With GFN1-xTB (tight binding), we obtain for β-cuprous mercuric iodide (I-42m) (under uniaxial strain of +2.4% in the [110] direction) a volume of 34.0 A^3/atom. Experimentally, unstrained Cu2HgI4 (I-42m) has a volume of 32.45 Å³/atom (diffraction).

With SevenNet-l3i5 (machine-learned potential), we obtain for TlO$_{4}$I (F-43m) a volume of 24.4 A^3/atom.

With SevenNet-l3i5 (machine-learned potential), we obtain for CuInO$_{3}$ (R3m) (under uniaxial strain of -2.4% in the [0001] direction) a volume of 11.6 A^3/atom.

With WC, we obtain for rock-salt LaTe (Fm-3m) a volume of 32.7 A^3/atom. As measured, it has a volume of 33.32 Å³/atom (diffraction).

Calculations on ordered Cd$_{0.5}$Hg$_{0.5}$Te (Pmn2$_{1}$) with DFT-r2SCAN yield a volume of 35.4 A^3/atom.

With DFT-PBE, we obtain for silicon dioxide (SiO$_{2}$) (P6$_{3}$22) ((11-20) in-plane biaxial strain of -1.5%) (remark: doubtful: the cell may not be fully relaxed) a volume of 15.8 A^3/atom. Experiment gives unstrained SiO2 (P3221) a volume of 12.56 Å³/atom (diffraction).

Calculations on alpha-GeTe (R3m) with SCAN yield a volume of 26.3 A^3/atom. When GeTe (Fm-3m) is measured, the volume is 26.81 Å³/atom (diffraction).

Calculations on Cs$_{2}$LiBiCl$_{6}$ (P4/mmm) with PBEsol+D3(BJ) yield a volume of 29.5 A^3/atom.

Calculations on chalcopyrite InGaP2 (I-42d) (-3% biaxial strain in the (001) plane) with PET-OMAD-S (machine-learned potential) yield a volume of 22.0 A^3/atom.

With DFT-PBEsol, we obtain for inverse perovskite Ca$_{3}$SnO a volume of 21.8 A^3/atom. In the lab, it shows a volume of 22.59 Å³/atom (diffraction).

With PET-MAD-S 1.6 (machine-learned potential), we obtain for BaO2 (Pnma) (at 1.5 GPa) a volume of 16.2 A^3/atom. Experiment gives BaO2 (I4/mmm) at ambient pressure a volume of 16.33 Å³/atom (diffraction).

Calculations on ordered Hf$_{0.5}$Zr$_{0.5}$O$_{2}$ (P4/mmm) (under an applied pressure of 2 GPa) with DFT-PBE yield a volume of 10.9 A^3/atom.

Calculations on Ga$_{4}$PBi$_{2}$Sb (I-42m) with DFT-r2SCAN yield a volume of 27.8 A^3/atom.

Calculations on Mo3WSi8 (Immm) with DFT-r2SCAN yield a volume of 13.4 A^3/atom.

With rev-vdW-DF2, we obtain for Cu2SSe (P3m1) (-1.5% uniaxial strain along [11-20]) a volume of 18.3 A^3/atom.

With MACE-MPA-0 (machine-learned potential), we obtain for ilmenite magnesium metastannate a volume of 11.7 A^3/atom.

Calculations on YSc$_{5}$GaN$_{7}$ (Cm) ((001) in-plane biaxial strain of +0.8%) with DFT-PBEsol yield a volume of 11.6 A^3/atom.

Calculations on half-Heusler TiPtGe (F-43m) with DFT-PBEsol yield a volume of 17.2 A^3/atom.

Calculations on MgSn$_{3}$Se$_{4}$ (Pmmm) (under an applied pressure of 4.5 GPa) with rev-vdW-DF2 yield a volume of 24.1 A^3/atom.

With PBE+D3(BJ), we obtain for Mo4S3Se5 (P3m1) a volume of 18.7 A^3/atom.

Calculations on lead zirconate titanate 50/50 (Pb$_{2}$ZrTiO$_{6}$) (P4mm) with PET-OMAD-S+D3(BJ) (machine-learned potential) yield a volume of 13.1 A^3/atom.

With DFT-r2SCAN, we obtain for ordered Sn$_{0.5}$Ge$_{0.5}$Te (P4/mmm) a volume of 29.6 A^3/atom.

With PET-MAD-S 1.6+D3(BJ) (machine-learned potential), we obtain for In4TeSe2S (P3m1) a volume of 29.8 A^3/atom.

Calculations on Ti$_{7}$IrSi$_{8}$ (Pm) with DFT-PBEsol yield a volume of 14.3 A^3/atom.